First-principles data

cubic potassium niobate by r²SCAN+D4 → volume 12.7 Å³/atom [experiment: KNbO3 (P4mm): volume = 12.98 Å³/atom (diffraction)]
magnesium aluminate spinel by DFT (LDA) → static dielectric constant 8.0 [experiment: static permittivity = 8.4 (spinel, single crystal, 298 K, at 1 MHz)]
monoclinic B3 Ba6 Bi1 S12 [P2$_{1}$/c] by r²SCANh → calculated least direct gap 3.54 eV
orthorhombic Ag1 K2 S4 V1 [Fddd] by r²SCAN+rVV10 → cohesive energy 3.89 eV per atom
orthorhombic As1 Ce1 Rh1 [Pnma] by optB86b-vdW → calculated band gap 0.00 eV
rhombohedral Cr1 O6 Sc3 [R$\bar{3}$] by vdW-DF3-opt2 → formation energy -3.38 eV/atom
C15 GdFe$_{2}$ by revPBE → formation energy -0.07 eV/atom [experiment: formation enthalpy = -0.1202 eV/atom (298 K, solution calorimetry in molten Al)]
orthorhombic nickel orthovanadate [Cmce] by HSEsol → magnetic moment 0.15 μB/atom
Rb2TeI6 [Fm-3m] by HSE06+D3 → formation energy -0.85 eV/atom
antifluorite Mg2Ge [Fm-3m] by HSE06+D3 (remark: of the electrons alone, at long wavelengths) → refractive index 3.57, birefringence 0.000 [experiment: refractive index = 3.9 (at 550 nm, approximate value)]
Gd3Ga5O12 [Ia-3d] by DFT-HSE06 → Debye temperature 512 K [experiment: Debye temperature = 515 K (garnet, from elastic constants)]
antifluorite diberyllium boride [Fm$\bar{3}$m] by optB86b-vdW → formation energy 0.02 eV/atom [experiment: formation enthalpy = -16.7 kcal/mol (298 K)]
zinc-blende beryllium sulfide [F$\bar{4}$3m] by BLYP → formation energy -1.20 eV/atom [experiment: formation enthalpy = -233 kJ/mol (298 K, thermochemical tables)]
rhombohedral praseodymium aluminate [R$\bar{3}$c] by rev-vdW-DF2 → lattice constant a 5.368 Å, lattice constant c 13.002 Å [experiment: a = 5.334, c = 12.97 Å (rhombohedral, hexagonal cell)]
hcp holmium [P6$_{3}$/mmc] by PBEsol, Reuss's bound at 300 K, on the crystal relaxed again in that → bulk modulus 43 GPa [experiment: bulk modulus = 40 GPa (293 K, adiabatic)]
TbPO4 [I41/amd] by B3LYP (remark: the highest of several in any direction) → LO phonon at Γ 1174 cm⁻¹
A15 Ti$_{3}$Au by revPBE → formation energy -0.35 eV/atom
C15 LaRu$_{2}$ [Fd$\bar{3}$m] by DFT-r2SCAN → formation energy -0.10 eV/atom
alpha-divanadium carbide by vdW-DF2 → volume 11.5 Å³/atom [experiment: volume = 10.99 Å³/atom (diffraction)]
fluorite-type mercuric fluoride by DFT (LDA) → formation energy -1.58 eV/atom [experiment: formation enthalpy = -422.6 kJ/mol, or -1.46 eV/atom (cubic, 298 K)]
chalcopyrite CdSiAs2 [I-42d], on the r2SCAN+rVV10 structure by DFT-r2SCAN → electronic permittivity 11.3 [experiment: electronic permittivity = 11.6 (in the basal plane)]
OsSb2 [Pnnm] by DFT-PBE → formation energy 0.02 eV/atom [experiment: formation enthalpy = -22.2 kJ/mol (powder, high-temperature direct synthesis calorimetry)]
2H-SnS2 [P-3m1] by vdW-DF3-opt2 → formation energy -0.44 eV/atom [experiment: formation enthalpy = -40 kcal/mol, or -0.578 eV/atom (298 K)]
livingstonite HgSb$_{4}$S$_{8}$ by HSEsol → volume 23.8 Å³/atom [experiment: volume = 24.06 Å³/atom (diffraction)]